First-principles data

In experiments on Co (Fm-3m), the C12 is 160 GPa (298 K) and the C44 is 92 GPa (298 K). In experiments on Co (cubic close-packed (fcc), nanocrystalline, Fm-3m), the ordered moment is 1.8 μB (film, 21.6 nm, for Co, 300 K, SQUID magnetometry). Within GGA-PBE, Co in Fm-3m is found to have an elastic stiffness constant C12 of 170.5 GPa, an elastic stiffness constant C44 of 144.5 GPa and a largest atomic spin magnetic moment of 1.738 μ_B. In the lab, Ni (Fm-3m) shows a C12 of 150 GPa (fcc, single crystal), a C44 of 124.2 GPa (single crystal, 300 K), an ordered moment of 0.62 μB (for Ni, neutron scattering), a Poisson's ratio of 0.312 (polycrystal, 293 K, soft), a longitudinal speed of sound of 5480 m/s, or 5.48 km/s (polycrystal, unmagnetized) and a transverse speed of sound of 3 km/s (polycrystal, 295 K). Within r²SCAN, Ni in Fm-3m is found to have an elastic stiffness constant C12 of 171.5 GPa, an elastic stiffness constant C44 of 148.1 GPa, a largest atomic spin magnetic moment of 0.825 μ_B, a ν (Hill average) of 0.285, a speed of sound (longitudinal, polycrystalline) of 6.266 km s⁻¹ and an isotropic aggregate V_S of 3.436 km s⁻¹. As measured, SnO2 (P42/mnm) has a C12 of 177.2 GPa (single crystal). rutile SnO2 in P4_2/mnm, no. 136 was studied in GGA-PBEsol (remark: doubtful), where its elastic stiffness constant C12 equals 161.2 GPa. Experimentally, TiCo (Pm-3m) has a C12 of 129 GPa (rectangular parallelepiped resonance) and a C44 of 68 GPa (rectangular parallelepiped resonance). TiCo in Pm-3m was studied in GGA-PBE (remark: not the ground state), where its elastic stiffness constant C12 equals 118.2 GPa, its elastic stiffness constant C44 equals 68.38 GPa, its largest atomic spin magnetic moment equals 0.986 μ_B, its ν (Hill average) equals 0.316, its speed of sound (longitudinal, polycrystalline) equals 6.221 km s⁻¹ and its isotropic aggregate V_S equals 3.226 km s⁻¹. Measurements on Fe (Im-3m) find a longitudinal speed of sound of 5.95 km/s (polycrystal, 295 K). Measurements on Fe (α, Im-3m) find a Poisson's ratio of 0.28 (293 K). Measurements on Fe (γ, Fm-3m) find an ordered moment of 0.7 μB (for Fe, neutron diffraction). Within GGA-PBEsol, Fe in Fm-3m (remark: doubtful) is found to have an elastic stiffness constant C12 of 220.4 GPa, a largest atomic spin magnetic moment of 0.416 μ_B, a ν (Hill average) of 0.238 and a speed of sound (longitudinal, polycrystalline) of 7.655 km s⁻¹. As measured, NiO (rocksalt (cubic), antiferromagnetic, Fm-3m) has an ordered moment of 1.77 μB (for Ni). zinc-blende NiO in F-43m was studied in GGA-PBEsol, where its elastic stiffness constant C12 equals 154.9 GPa, its elastic stiffness constant C44 equals 36.47 GPa and its largest atomic spin magnetic moment equals 1.346 μ_B. Measurements on Fe3Pt (Pm-3m) find an ordered moment of 2.7 μB (for Fe). L12 Fe3Pt was studied in GGA-PBEsol, where its elastic stiffness constant C12 equals 173.6 GPa, its elastic stiffness constant C44 equals 106.2 GPa, its largest atomic spin magnetic moment equals 2.604 μ_B, its ν (Hill average) equals 0.356, its speed of sound (longitudinal, polycrystalline) equals 4.725 km s⁻¹ and its isotropic aggregate V_S equals 2.232 km s⁻¹. As measured, unstrained HgMn (Pm-3m) has an ordered moment of 3.7 μB (powder, for Mn, neutron diffraction). tetragonal HgMn in P4/mmm, no. 123 (lattice fixed to that of PdHg) was studied in GGA-PBEsol, where its elastic stiffness constant C12 equals 60.72 GPa, its elastic stiffness constant C13 equals 85.29 GPa, its elastic stiffness constant C33 equals 112.3 GPa, its elastic stiffness constant C44 equals 56.04 GPa, its largest atomic spin magnetic moment equals 3.616 μ_B and its ν (Hill average) equals 0.339.